BaSrIrO4 (barium strontium iridium oxide) (I4mm, No. 107), (001) biaxial strain, ε = +1.6% | vdW-DF-C09 | mean density of states in a window of roughly ±0.2 eV centred on EF 0.565 states/eV per atom
MnFeTi2O6 (manganese iron titanium oxide) (R3, No. 146) | r2SCAN meta-GGA | maximum spin magnetic moment on a single atom 3.996 μB
Ta2NbN3 (tantalum niobium nitride) (Pmm2, No. 25) | PET-OMat-S (machine-learned potential) | lowest zone-center optical phonon frequency (negative if imaginary) 105.2 cm-1
rock-salt RbF (Fm-3m), -3% biaxial strain in the (110) plane | PET-MAD-S 1.6 (machine-learned potential) | lowest zone-center optical phonon frequency (negative if imaginary) 150.0 cm-1
PdSn (Pnma), +0.5% biaxial strain in the (010) plane | PW91 | mean density of states in a window of roughly ±0.2 eV centred on EF 0.240 states/eV per atom
IrCo3 intermetallic (Pmm2, No. 25) | DFT (PBE) | net magnetic moment μ 1.18 μB per atom
In2CdGeO4 (P-3m1, No. 164) | SevenNet-0 (machine-learned potential) (remark: doubtful: it includes the strain energy of another functional's geometry) | E_form -0.90 eV/atom
Ta6O13 (tantalum oxide) (C2/m, No. 12), (001) in-plane biaxial strain of +2.4%, no out-of-plane cell relaxation | DFT (PBEsol) | mean density of states in a window of roughly ±0.4 eV centred on EF 0.285 states/eV per atom | elastic strain energy 21.46 meV/atom | avg. in-plane stress (+ = tension) 10.03 GPa
ScAsSe2Te (R3m, No. 160) | PET-OMat-S+D3(BJ) (machine-learned potential) | G_VRH 29.14 GPa | Hill-averaged Young's modulus 72.11 GPa | c11 88.27 GPa | c12 29.38 GPa | c13 28.28 GPa | c33 66.74 GPa
MgCd2ZnO4 (P3m1) | DFT (PBEsol) | calculated smallest valence-to-conduction band gap at the same k-point 0.313 eV
ScInN2 (scandium indium nitride) (P3m1, No. 156) | DFT-LDA | CBM effective mass 0.21 m0
Na2AuNbO4 (sodium gold niobium oxide) (P-6m2, No. 187) | DFT (PBEsol) | V/N 14.7 A^3/atom
InGa3O6 (R3), -0.75% uniaxial strain along [0001] | DFT (PBEsol) | elastic strain energy 0.551 meV/atom | uniaxial stress (tension positive) -1.776 GPa
Pb2ZrNbO6 (P4/mmm), +3% uniaxial strain along [110] | WC (remark: doubtful) | elastic strain energy 5.655 meV/atom
Ba2H3NO6 (P-62m, No. 189) | PBE+D4 | V/N 13.7 A^3/atom; vs expt.: volume 13.09 Å³/atom (150 K, diffraction)
Al4NPAs2 (Cm), -3% biaxial strain in the (001) plane | GFN1-xTB (tight binding) | V/N 18.5 A^3/atom